First-principles data

According to GW (G0W0 from PBE), ScInN2 (R-3m) has a calculated minimum direct band gap of 3.391 eV.
According to HSE06@PBE, AlB₂N₃ (I4̄m2, no. 119) has a calculated minimum direct band gap of 5.015 eV.
At the PBE+D3(BJ) level, B₂PSb (R3m, no. 160) (uniaxial strain ε = +3% along [0001]) (remark: doubtful: the gap is so narrow that the bands may be inverted) shows a hole effective mass mh* harmonically averaged over directions of 0.267 m_e.
When KI (Fm-3m) is measured, the volume is 43.78 Å³/atom (diffraction). At the DFT-PBE level, rock-salt potassium iodide shows an atomic volume of 46.2 Å^3/atom.
According to SevenNet-0 (machine-learned potential), Ta₂IrCu (I4/mmm, no. 139) has an atomic volume of 15.6 Å^3/atom.
According to DFT-PBEsol, TiSiC₂ (R3m, no. 160) has a frequency of the lowest Γ-point optical mode (negative values denote imaginary frequencies) of 163.6 cm^-1, a lattice thermal conductivity at room temperature, averaged over x, y and z of 104.7 W/(m·K), a phonon thermal conductivity κph in the plane normal to c at room temperature of 128.3 W/(m·K), a κL along the c axis at room temperature of 57.57 W/(m·K) and a direction-averaged lattice contribution to the thermal conductivity at room temperature with every element isotopically pure of 116.0 W/(m·K).
When unstrained ZnTe (F-43m) is measured, the electron mass is 0.12 m_e (weighted average over directions). According to PBE+D3, cubic zinc telluride (uniaxial strain ε = +3% along [111]) has an effective mass of electrons of 0.08 m_e.
According to DFT-r2SCAN, VMoC (P3m1, no. 156) has a direction-averaged resistivity scaling figure of merit (ρ0λ) of 9.439 10⁻¹⁶ Ω m², a ρ0λ within the basal plane of 10.36 10⁻¹⁶ Ω m², a c-axis resistivity scaling figure of merit (ρ0λ) of 8.010 10⁻¹⁶ Ω m², a ν_VRH of 0.254, a longitudinal sound velocity vl (polycrystalline) of 7.818 km/s and a polycrystalline transverse sound velocity of 4.487 km/s.
Experimentally, AlP (F-43m) at ambient pressure has a Debye temperature of 687 K (300 K). According to DFT-PBEsol, cubic aluminum phosphide (at 3 GPa) has a ν_VRH of 0.299, a longitudinal sound velocity vl (polycrystalline) of 8.105 km/s, a polycrystalline transverse sound velocity of 4.336 km/s and a Debye characteristic temperature from elastic data of 533.0 K.
At the DFT (LDA) level, NaAs₃ (R3̄m, no. 166) (remark: doubtful: the cell is unstable against strain in DFT) shows a C11 of 9.72 GPa, a C12 of 32.17 GPa, a C13 of 17.72 GPa, a C33 of 35.64 GPa and a C44 of 1.02 GPa.
According to DFT-PBE, cobalt aluminide (Pm3̄m, no. 221) (cell parameters taken from IrAl) has a density of states within about 0.2 eV of the Fermi energy of 0.613 states/eV per atom, an average Fermi velocity of 2.735 10⁵ m/s and a maximum spin magnetic moment on a single atom of 0.110 μ_B.
Experimentally, In (I4/mmm) has a volume of 25.49 Å³/atom (diffraction). At the DFT-PBE level, indium (I4/mmm, no. 139) shows an atomic volume of 27.8 Å^3/atom.
At the DFT-PBEsol level, AgNCO (R3m, no. 160) shows a calculated minimum direct band gap of 1.723 eV.
In the lab, Rb (Im-3m) shows a plasma energy of 3.65 eV (from optical plasma edge, core polarisation neglected). According to AM05, rubidium (I4/mmm, no. 139) (remark: doubtful) has a density of states within about 0.2 eV of the Fermi energy of 0.756 states/eV per atom, an average Fermi velocity of 8.119 10⁵ m/s, a ħω_p (directional average) of 4.404 eV and a direction-averaged resistivity scaling figure of merit (ρ0λ) of 21.66 10⁻¹⁶ Ω m².
At the DFT-PBEsol level, Cu₃OI (Pm3̄m, no. 221) shows a ν_VRH of 0.461, a longitudinal sound velocity vl (polycrystalline) of 3.911 km/s, a polycrystalline transverse sound velocity of 1.050 km/s and a Debye characteristic temperature from elastic data of 146.1 K.
Experimentally, ZnO (wurtzite, P63mc) at ambient pressure has an electron mass of 0.28 m_e (isotropic). According to PBE+D3(BJ), wurtzite zinc oxide (P6₃mc, no. 186) (at 2 GPa) has an effective mass of electrons of 0.15 m_e.